Calculated properties

compound	symmetry	system	lab value	method	remark	magnetic moment per atom [μ_B/atom]
orthorhombic CrB (chromium monoboride)	Cmcm	(001) surface, 8.7 Å thick film	-	rev-vdW-DF2	-	0.18
CoCu	C2/m	(100) surface, 10.1 Å film	-	PBEsol	-	0.81
MnAlGe (manganese aluminum germanide)	-	(100) slab, with a thickness of about 8 Å	-	PBEsol	-	0.78
CoFe	-	(110) slab, around 8 angstroms thick, outermost iron swapped out for titanium	-	PBE	-	1.12
cubic WFe2Al(110) slab	Fm-3m	6.2 Å thick film	-	PBE	not the ground state	0.01
hcp cobalt metal	P6_3/mmc	-	saturation moment per atom = 1.72 μB (single crystal, Magnetization curves down to 2.4 K)	LDA	-	1.65
VHfS4	P2/m	-	-	LDA	-	0.01
rhombohedral MgRuO3	R3c	-	-	PBE	-	0.40
VSe	P63/mmc	(10-10) surface, 15.8 Å film	-	PBEsol	-	1.01
monoclinic Ti3AlCrN5	Cm	-	-	LDA	-	0.11
CsCl-type TiCo	-	-	-	r2SCAN	-	0.43
monoclinic TaVTe4Se4	P2	-	-	PBEsol	-	0.04
L10 CoNi(110) slab	-	6.9 Å thick film	-	LDA	-	1.19
orthorhombic CoNiB(010) slab	Ima2	9.9 Å thick film	-	PBE	doubtful: the run may have ended in a false, metastable or unconverged electronic or spin state	0.18
cubic FeSi2 (iron disilicide)	Fm-3m	-	-	WC	doubtful	0.00
CrFeTe2	P-3m1	(10-10) surface, 6.9 Å film	-	PBEsol	-	1.30
Fe2CoPd	Pmma	-	-	optB88-vdW	-	1.92
trigonal Rb2ZnNiCl6	P-3m1	-	-	LDA	-	0.20
orthorhombic InCr3O4Cl4	Fmm2	2D slab, 2 monolayers	-	rev-vdW-DF2	-	0.75
FeTaN2	P-6m2	(11-20) surface, 7.4 Å film	-	PBE	-	0.71
monoclinic CoCu5(001) slab	P2/m	6.2 Å thick film	-	PBEsol	-	0.23
orthorhombic Ni2Cu3(001) slab	Immm	6.3 Å thick film	-	PBE	doubtful	0.14
B2 iron rhodium(110) slab	-	12.8 Å thick film	-	PBE	-	2.11
CuNi3	Pm-3m	(111) surface, 6.0 Å film	-	r2SCAN	doubtful	0.55
FeB (iron monoboride)	-	(010) slab, with a thickness of about 7 Å	-	WC	-	0.70
monoclinic IrCo4(100) slab	C2/m	7.3 Å thick film	-	revPBE	-	1.44
ThCr2Si2-type LaCo2P2	I4/mmm	(101) surface, 7.1 Å film	-	PBEsol	-	0.00
hexagonal YMn6Sn6 (Y166)	P6/mmm	-	-	revPBE	-	1.01
orthorhombic CuInF4	Cmmm	-	-	BLYP	-	0.03
tolbachite (copper dichloride)	-	2D slab, 2 monolayers	-	PBE0	-	0.33
orthorhombic Mn2FeSn(100) slab	Ama2	6.4 Å thick film	-	PBE	-	2.18
orthorhombic FeCoB2(100) slab	Pmn2_1	6.0 Å thick film	-	PBEsol	-	0.29